{"compound": "CrVO4H2 (010) surface", "space_group": "Pmn2_1, orthorhombic", "method": "r2SCAN+rVV10", "surface energy [J/m2]": 1.72}
{"compound": "cubic spinel Ga2ZnO4 (100) surface", "method": "r2SCAN meta-GGA", "ionization energy [eV]": 6.34}
{"compound": "copper gallium aluminum oxide Cu2GaAlO4", "space_group": "C2/m, monoclinic", "observed": "CuAl0.5Ga0.5O2 (alloy, R-3m): band gap = 2.84 eV (optical absorption)", "method": "HSE06 hybrid DFT", "theoretical least direct gap [eV]": 3.16, "theoretical band gap with spin-orbit coupling [eV]": 2.95}
{"compound": "Ga2BeGeN4", "space_group": "I-4, tetragonal", "method": "r2SCAN meta-GGA", "density [g/cm³]": 5.61, "energy above competing phases [meV/atom]": 19, "cohesive energy [eV/atom]": 4.75}
{"compound": "NiCu4Al5 intermetallic", "space_group": "C2/m, monoclinic", "system": "(30-1) surface plane, no spin", "method": "r2SCAN meta-GGA", "surface energy [J/m2]": 1.72}
{"compound": "BaAl3 intermetallic", "space_group": "Cmcm, orthorhombic", "method": "r2SCAN meta-GGA", "net moment [μB/atom]": 0.00}
{"compound": "barium lanthanum carbide BaLaC4", "space_group": "I4_1/amd, tetragonal", "method": "r2SCAN meta-GGA", "bulk modulus [GPa]": 67}
{"compound": "strontium scandium oxide Sr3Sc4O9", "space_group": "R3, rhombohedral", "method": "r2SCAN meta-GGA", "energy of formation [eV/atom]": -3.54}
{"compound": "Li3NiIr5Zn intermetallic", "space_group": "Cm, monoclinic", "method": "DFT (PBEsol)", "shear modulus [GPa]": 81, "Young's modulus [GPa]": 211}
{"compound": "scandium zirconium nitride Sc3ZrN4", "space_group": "Pm-3m, cubic", "method": "phonons alone in PBEsol, at 300 K", "mean free path of electrons at 300 K [nm]": 16.7}
{"compound": "barium hafnium sulfide BaHfS3", "space_group": "P6_3/mmc, hexagonal", "system": "(11-26) surface plane", "method": "r2SCAN meta-GGA", "surface energy [J/m2]": 0.64}
{"compound": "AlLaSrSiO6", "space_group": "F-43m, cubic", "system": "temperature: 600, mass of: Sr, mass: 138.9", "method": "Boltzmann equation in r2SCAN, with Sr's mass set to 138.9", "mean lattice thermal conductivity at 600 K by the Boltzmann equation in r2SCAN, with one element's mass changed [W/(m K)]": 6.90, "lattice thermal conductivity in its best direction at 600 K by the Boltzmann equation in r2SCAN, with one element's mass changed [W/(m K)]": 6.90, "lattice thermal conductivity in its worst direction at 600 K by the Boltzmann equation in r2SCAN, with one element's mass changed [W/(m K)]": 6.90, "ratio of the best direction's lattice thermal conductivity to the worst's at 600 K by the Boltzmann equation in r2SCAN, with one element's mass changed": 1.00, "mean lattice thermal conductivity with one isotope of each element at 600 K by the Boltzmann equation in r2SCAN, with one element's mass changed [W/(m K)]": 6.90, "mean width of the phonons, as a share of their frequency, at 600 K by the Boltzmann equation in r2SCAN, with one element's mass changed [%]": 3.90}
{"compound": "vanadium tungsten silicide V5WSi2", "space_group": "P-4m2, tetragonal", "method": "r2SCAN meta-GGA", "volume [Å³/atom]": 13.1}
{"compound": "sodium beryllium phosphide NaBeP", "space_group": "P6_3/mmc, hexagonal", "method": "HSE06+D3", "theoretical band gap [eV]": 2.18}
{"compound": "barium aluminum antimonide BaAl2Sb4", "space_group": "C2/m, monoclinic", "method": "HSE06 hybrid DFT", "theoretical band gap [eV]": 0.39}
{"compound": "calcium vanadium oxide CaV2O6", "space_group": "I4/mmm, tetragonal", "observed": "CaV2O6 (C2/m): formation enthalpy = -2329 kJ/mol (298 K, Kubaschewski's thermochemical tables)", "method": "HSE06 hybrid DFT", "energy of formation [eV/atom]": -2.54}
{"compound": "tantalum tungsten boride TaW2B", "space_group": "Cmcm, orthorhombic", "system": "(010) surface plane", "method": "r2SCAN meta-GGA", "work function [eV]": 4.54}
{"compound": "cesium magnesium aluminum fluoride CsMgAlF6", "space_group": "Imma, orthorhombic", "method": "r2SCAN meta-GGA", "bulk modulus [GPa]": 68}
{"compound": "zirconium niobium selenide Zr2NbSe", "space_group": "P4/nmm, tetragonal", "system": "spin-orbit: if heavy", "method": "isotropic Eliashberg theory in r2SCAN", "superconducting temperature by isotropic Eliashberg theory [K]": 5.0}
{"compound": "sodium tantalum telluride NaTaTe2", "space_group": "P6_3/mmc, hexagonal", "method": "r2SCAN meta-GGA", "net moment [μB/atom]": 0.00}
{"compound": "MgLi3GeP3", "space_group": "Cc, monoclinic", "system": "bands: hse06, direction: fastest, kelvin: 300, field: 100, length: 50", "method": "ensemble Monte Carlo (on r2SCAN's valleys corrected by HSE06)", "remark": "with couplings borrowed from higher states", "mean velocity of electrons over their first 50 nm at 100 kV/cm [10⁷ cm/s]": 1.62, "electron mobility along the field by Monte Carlo [cm²/(V s)]": 390}
{"compound": "niobium vanadium carbide Nb2V2C3", "space_group": "C2/m, monoclinic", "method": "r2SCAN meta-GGA", "net moment [μB/atom]": 0.00}
{"compound": "platinum rhodium oxide PtRh2O5", "space_group": "C2/c, monoclinic", "method": "HSE06 hybrid DFT", "energy of formation [eV/atom]": -0.64}
{"compound": "PtV2Se6", "space_group": "C2/m", "system": "(20-1) surface", "method": "r2SCAN+rVV10", "work function [eV]": 5.19}
{"compound": "Co4Sn3Sb6S3", "space_group": "R-3", "system": "temperature: 300", "method": "r2SCAN meta-GGA", "lattice thermal conductivity in its best direction at 300 K by the Boltzmann equation in r2SCAN [W/(m K)]": 1.96, "mean lattice thermal conductivity with one isotope of each element at 300 K by the Boltzmann equation in r2SCAN [W/(m K)]": 1.68, "share of the heat-carrying phonons' scattering that is by four-phonon collisions at 300 K by the Boltzmann equation in r2SCAN [%]": 19.1, "free path beyond which half of the heat is carried at 300 K by the Boltzmann equation in r2SCAN [nm]": 37.2, "lattice thermal conductivity along a at 300 K by the Boltzmann equation in r2SCAN [W/(m K)]": 1.52, "lattice thermal conductivity along b at 300 K by the Boltzmann equation in r2SCAN [W/(m K)]": 1.52}
{"compound": "K6AlAs2", "space_group": "Ibam", "method": "r2SCAN meta-GGA", "remark": "the magnetic order is undecided", "largest atomic moment [μB]": 0.02, "magnetisation [T]": 0.01, "size of the spin polarisation at Fermi level [%]": 10}
{"compound": "WRb2O2F4", "space_group": "P-1, triclinic", "method": "r2SCAN meta-GGA", "shear modulus [GPa]": 15, "Young's modulus [GPa]": 38}
{"compound": "tantalum tungsten antimonide Ta5W4Sb3", "space_group": "P4_2/mmc, tetragonal", "method": "r2SCAN+rVV10", "net moment [μB/atom]": 0.00}
{"compound": "ZnCaSbBr", "space_group": "P-3m1, trigonal", "method": "r2SCAN meta-GGA", "density [g/cm³]": 4.39, "energy above competing phases [meV/atom]": 10, "cohesive energy [eV/atom]": 3.07}
{"compound": "mercury molybdenum selenide Hg3Mo8Se16", "space_group": "P-3m1, trigonal", "method": "r2SCAN+rVV10", "volume [Å³/atom]": 22.4}
{"compound": "iron zirconium telluride FeZrTe", "space_group": "F-43m, cubic", "method": "r2SCAN meta-GGA", "electronic permittivity by r2SCAN": 18.49}
{"compound": "GeRuSe", "space_group": "Pmn21", "method": "r2SCAN+rVV10", "theoretical band gap [eV]": 0.71}